Calculated properties

PET-OMat-S (machine-learned potential) gives Ag5NI2 (space group R-3m) (remark: without LO-TO splitting) a top zone-centre optical mode of 423 cm^-1.
LDA predicts that SbNbSe4 (space group Cmmm) has a density of states N(E) averaged over approximately EF ± 0.2 eV of 0.374 states/eV per atom.
GW (G0W0 from PBE) gives BAlN2 (space group Cm) a calculated direct band gap of 6.029 eV.
HSE06@PBE gives CsI (space group Pm-3m) (on the lattice of CsBr) a calculated direct band gap of 4.923 eV. Experiment gives unstrained CsI (Pm-3m) a band gap of 6.4 eV.
rSCAN predicts that TaAl (space group P4/mmm) (+1% uniaxial deformation along [001]) (remark: doubtful) has a density of states N(E) averaged over approximately EF ± 0.2 eV of 0.361 states/eV per atom.
PET-OMat-S (machine-learned potential) predicts that SrNaIn2 (space group Fm-3m) (-1.6% uniaxial deformation along [110]) has a strain-induced change in total energy of 0.666 meV per atom and a uniaxial stress (+ tensile, − compressive) of -0.430 GPa.
HSE06 gives 27R-carborundum a calculated energy band gap of 2.95 eV. Measurements on SiC (phase not stated) find a band gap of 3.26 eV.
r²SCAN predicts that MgCdZn2S4 (space group P3m1) (+1.5% biaxial strain parallel to (0001)) has a mean atomic volume of 22.2 Å3/atom.
revPBE gives beryllium (space group P63/mmc) a mean atomic volume of 8.2 Å3/atom. In experiments on it, the volume is 8.11 Å³/atom (diffraction).
PBEsol predicts that Ge3SiO8 (space group P2/m) has an electron effective mass m* of 0.28 m₀.
AM05 gives Y3GaN4 (space group Cmmm) a calculated energy band gap of 0.53 eV.
rVV10 gives Ge2Sc2Te5 (space group P-3m1) (+1.2% biaxial strain in the (0001) plane) (remark: without LO-TO splitting) a top zone-centre optical mode of 220 cm^-1.
PBEsol predicts that GaAl2As3 (space group Imm2) (-2.4% uniaxial strain along [100]) has a mean atomic volume of 22.7 Å3/atom.
PBE gives a freestanding sheet of gallium monoselenide a conduction band minimum below the vacuum level of 4.00 eV.
LDA gives Sn3As4 (space group P-43m) a Poisson's ratio (Voigt–Reuss–Hill average) of 0.270, a longitudinal wave velocity of the polycrystalline aggregate of 3.630 km s⁻¹, a vt (polycrystal) of 2.038 km s⁻¹ and a Debye characteristic temperature from elastic data of 227.4 K.
MACE-MPA-0 (machine-learned potential) gives HfZrN2 (space group Fdd2) a Hill-averaged shear modulus GH of 147.9 GPa, a VRH-averaged elastic modulus E of 370.6 GPa, a largest normal-mode wavenumber at the simulation cell's Brillouin-zone center of 611.5 cm^-1, a relative energy vs. P-6m2 ordering of 4.764 meV per atom, a Poisson's ratio (Voigt–Reuss–Hill average) of 0.253 and a longitudinal wave velocity of the polycrystalline aggregate of 6.571 km s⁻¹.
PBEsol gives divanadium pentoxide (space group P21/c) (remark: doubtful) a mh* (harmonic average over directions) of 5.685 m₀.
PBE gives Ti2NbTa2Si5 (space group R3m) a formation energy from the elements of -0.25 eV per atom.
PBE predicts that VMn2Al (space group Pm-3m) (remark: doubtful: the average over energy may be far from the value at the Fermi level itself, and can even change the other way) has a spin polarization near EF of -71.05 %.
r²SCAN predicts that LaFePtSn2 (space group I-4m2) (remark: doubtful: it includes the strain energy of another functional's geometry) has a formation energy from the elements of -0.56 eV per atom.
PBE predicts that cubic triiron tetraoxide (keeping the Ga3O4 lattice) has a density of states N(E) averaged over approximately EF ± 0.4 eV of 0.839 states/eV per atom, a spin polarization near EF of -43.21 % and a maximum site-projected spin moment of 3.757 μ_B. Experimentally, unstrained Fe3O4 (Fd-3m) has an ordered moment of 3.7 μB (powder, for Fe, 298 K, B (octahedral) site, room temperature uncertain).
r²SCAN gives YSc5N6 (space group Pmmm) (-3% biaxial strain in the (001) plane) a longest N bond length in the first coordination shell of 2.358 Å and a strain perpendicular to the (001) plane of 1.526 %.
rev-vdW-DF2 predicts that Ge2Mn2O5 (space group P-3m1) has a formation energy from the elements of -1.33 eV per atom.
PBE predicts that CuBiS2 (space group R3m) has a density of states N(E) averaged over approximately EF ± 0.2 eV of 0.433 states/eV per atom.